Calculated properties

MS-B86bl run on CoRh4 in I4/mmm, #139 finished: density of states N(E) averaged over approximately EF ± 0.4 eV = 1.202 states/eV per atom, spin polarisation near the Fermi level = -5.02 %, max. atomic spin moment ms = 1.967 μB
r2SCAN meta-GGA run on HfTa2Si2 in P4/mbm finished: density of states N(E) averaged over approximately EF ± 0.4 eV = 0.252 states/eV per atom
vdW-DF-cx run on Al3MoNbTi3 in P4mm, #99, Ga incorporated on the Al sublattice (GaAl) (next to 4 Al, 4 Nb and 4 Ti), substituted fraction x = 1/12 finished: density of states N(E) averaged over approximately EF ± 0.4 eV = 0.941 states/eV per atom
r2SCAN meta-GGA run on NbW in Cmmm, #65, (010) surface plane, d_slab = 6.8 Å finished: average nearest-neighbor distance ⟨dNN⟩ = 2.747 Å, extent of the slab's atomic coordinates along the surface normal = 4.669 Å, minimum nearest-neighbour distance = 2.696 Å
r2SCAN0 run on SiS2 in P21/c, In substituting for Si, 25% In finished: calculated largest energy gap near the Fermi level = 2.444 eV, calculated E_gap (HOMO-LUMO) = 1.748 eV, total magnetic moment per cell = 1 μB, max. atomic spin moment ms = 0.403 μB
HSEsol run on B19 PtV finished: V/N = 13.5 Å^3/atom [measured: PtV (P4/mmm): volume = 14.08 Å³/atom (diffraction)]
r2SCAN+SOC run on γ-CMo, Bi incorporated on the Mo sublattice (BiMo), substituted fraction x = 1/18 (remark: doubtful: it includes the strain energy of another functional's geometry) finished: ΔE_sub = 7.94 eV
HSE12 run on MgHg2SSe2 in Cmc21, (010) surface, 10.9 Å film (remark: doubtful: it includes the strain energy of another functional's geometry) finished: surface formation energy = 0.27 J/m²
r2SCAN meta-GGA run on wolframite-type InO4V finished: lattice parameter a = 4.745 Å, length of lattice vector b = 5.635 Å, unit cell dimension c = 4.952 Å
optB88-vdW run on Au2SbY5 in I4/mcm, #140, Ag incorporated on the Au sublattice (AgAu), substituted fraction x = 1/8 finished: density of states N(E) averaged over approximately EF ± 0.4 eV = 0.935 states/eV per atom
rVV10 run on HfSSe in C2/m, sheet, 3 layers finished: electron effective mass m* = 0.36 m₀
r2SCAN meta-GGA run on Ta4Ti4W3 in C2/m, #12 finished: V/N = 16.9 Å^3/atom
PET-MAD-S 1.6 (machine-learned potential) run on InPdPtY in F-43m, #216 finished: G_Hill = 20.19 GPa, isotropic Young's modulus in the Voigt–Reuss–Hill (VRH) scheme = 57.04 GPa, c11 = 122.1 GPa, c12 = 102.1 GPa, c44 = 32.15 GPa, νH = 0.413
HISS run on ZrS2I2 in P-1, sheet, 3 layers finished: calculated bandgap energy = 2.57 eV
TPSSh run on monoclinic Cu2S3Si, Cr incorporated on the Cu sublattice (CrCu) (site 1 of 2), 8.33% Cr substitution finished: calculated largest energy gap near the Fermi level = 1.224 eV, calculated E_gap (HOMO-LUMO) = 1.224 eV, total magnetic moment per cell = 5 μB, max. atomic spin moment ms = 4.079 μB [measured: undoped Cu2S3Si (Cc): band gap = 2.56 eV (powder)]
vdW-DF2 run on Hf3S5Te in P31m, #157, neutral vacant Hf site (VHf), 54-atom cell, μi = μi(pure element) (remark: doubtful: it includes the strain energy of another functional's geometry) finished: ΔEf = 5.93 eV
r2SCAN meta-GGA run on ordered LuCuCoAs0.5P1.5 in C2, #5 finished: density of states N(E) averaged over approximately EF ± 0.4 eV = 0.342 states/eV per atom, energy of mixing ΔE_mix (reference states: LuCuCoP2 and LuCuCoAs2, both in space group I-4m2) = 5.250 meV atom⁻¹
HSE06@PBE run on Mg2Zn2SnSiO8 in C2/m finished: calculated bandgap energy = 3.87 eV
DFT-LDA run on Ir2Sc3Zn in P4/mmm, #123, (101) surface plane, d_slab = 12.1 Å (remark: doubtful: it includes the strain energy of another functional's geometry) finished: surface formation energy = 2.33 J/m²
HSE06 hybrid DFT run on TiTa6Nb2 in P-3m1, (11-20) surface, 6.9 Å film finished: calculated bandgap energy = 0.00 eV
r2SCAN meta-GGA run on Sc5SbSe5 in C2/m, (100) surface, 5.8 Å film finished: E_vac − E_VBM = 3.75 eV
r2SCAN meta-GGA run on Al4Rh5Zr, slab model of the (101) surface, roughly 9 angstroms thick, using the ordered phase's crystallographic axes, outermost aluminum atoms replaced by indium finished: density of states N(E) averaged over approximately EF ± 0.2 eV = 0.450 states/eV per atom
TASK run on BeCsF3 in P212121, #19, (001) surface plane, d_slab = 19.4 Å finished: E_vac − E_VBM = 7.53 eV
r2SCAN meta-GGA run on ordered Sn0.4375Ge0.375Si0.1875 in P3m1, #156 finished: density of states N(E) averaged over approximately EF ± 0.4 eV = 0.128 states/eV per atom